Computed values

Crystal, Symmetry, System, Functional, Remark, Result, measured
InBP₂, R3m, "(112̄0) slab, film thickness 7.3 Å", r2SCAN meta-GGA, -, γ_surf 0.21 J/m2, -
MoGeSi, Cmcm, -, DFT (PBE), -, average volume per atom 14.5 Å3/atom, -
GdCuAl₃, I4mm, "(1 0 0) slab, film thickness 6.2 Å", DFT (PBEsol), -, calculated Eg 0.00 eV, -
SbVO₄, I4̄m2, -, DFT-LDA, -, DOS near EF (about ±0.4 eV) 0.414 states/eV per atom; largest atomic spin magnetic moment 1.644 Bohr magnetons, -
WMoSe₄, Pmma, -, HSE06@PBE, -, calculated Eg 1.18 eV, "Mo0.5W0.5Se2 (monolayer, P63/mmc): optical gap 1.63 eV (monolayer, 12 K, photoluminescence)"
P-AuBr, -, "free-standing 2D crystal, 4 layers thick", DFT-LDA, -, electron affinity (EA) 4.04 eV, -
Sc2In2AlN5, R3m, "neutral Al-on-In antisite (site 1 of 2), 40-atom cell, from the pure elements", PET-OMat-S (machine-learned potential), -, energy of formation -2.27 eV, -
GeSiO₄, P2₁, "(0 0 1) slab, film thickness 14.1 Å", HSE06@PBE, -, calculated Eg^dir 4.849 eV, -
InGa2P3, Imm2, "(010) surface, 17.7 Å film", WC, doubtful: it includes the strain energy of another functional's geometry, γ_surf 0.82 J/m2, -
MoPt2-type VPt₂, Immm, "(0 1 0) slab, film thickness 9.4 Å", DFT (PBEsol), -, DOS near EF (about ±0.2 eV) 1.172 states/eV per atom, -
Ga₃AlIn₂N₆, P31m, -, PET-MAD-S 1.6 (machine-learned potential), -, bulk modulus B0 173 GPa, -
columbite TiO₂, -, "Ti-site Ga (Ga_Ti), with 12.5% gallium", DFT (PBEsol), -, total magnetization of the cell 0.928 Bohr magnetons; largest atomic spin magnetic moment 0.115 Bohr magnetons, -